{"formula": "HfMnAuRh", "sg": "F-43m", "case": "in the HfMnIrRh lattice", "xc": "DFT-LDA", "magnetization M [μ_B/atom]": 1.03}
{"formula": "ZrCrSb", "sg": "Pnma", "case": "+1.6% uniaxial strain along [010], other dimensions held", "xc": "DFT (PBEsol)", "magnetization M [μ_B/atom]": 0.00}
{"formula": "CeMnNiGe2", "sg": "I-4m2", "xc": "DFT (r2SCAN)", "magnetization M [μ_B/atom]": 0.98}
{"formula": "UCu2", "sg": "Cmcm", "xc": "DFT (PBEsol)", "magnetization M [μ_B/atom]": 0.81}
{"formula": "RuAg2Cu3", "sg": "P3m1", "case": "(0001) in-plane biaxial strain of +1.2%", "xc": "r²SCAN-L", "remark": "doubtful", "magnetization M [μ_B/atom]": 0.15}
{"formula": "Re3Fe", "sg": "P63/mmc", "xc": "DFT (PBEsol)", "remark": "doubtful", "magnetization M [μ_B/atom]": 0.11}
{"formula": "MnFePt2Ni4", "sg": "Pmm2", "case": "(001) in-plane biaxial strain of +1.6%", "xc": "DFT (r2SCAN)", "magnetization M [μ_B/atom]": 1.32}
{"formula": "Mo4CrMn3", "sg": "P4/mmm", "xc": "mBEEF", "remark": "doubtful", "magnetization M [μ_B/atom]": 0.60}
{"formula": "Co2FeSi", "sg": "Fm-3m", "case": "-1.5% uniaxial strain along [111]", "xc": "DFT (PBEsol)", "magnetization M [μ_B/atom]": 1.29, "experimental value": "unstrained Co2FeSi (L2_1 Heusler, Fm-3m): saturation moment per atom = 1.492 μB (5 K, SQUID magnetometry)"}
{"formula": "WFeIr2", "sg": "P4/mmm", "case": "in the NbFeIr2 lattice", "xc": "DFT (r2SCAN)", "magnetization M [μ_B/atom]": 0.52}
{"formula": "IrCoPb2", "sg": "P4/mmm", "xc": "DFT (r2SCAN)", "magnetization M [μ_B/atom]": 0.50}
{"formula": "Mn6S3SeTe2", "sg": "Cm", "case": "in the Zn6S3SeTe2 lattice", "xc": "DFT (PBEsol)", "remark": "doubtful: the cells may differ in a second way, such as a distortion that only some of them made, so their differences needn't come from the stated change", "magnetization M [μ_B/atom]": 2.15}